CoP4O11 (P21/c): calculated and measured properties

Volume. In the lab it is 12.88 Å³/atom (diffraction). Calculations give 13.12 Å³/atom with r2SCAN+U.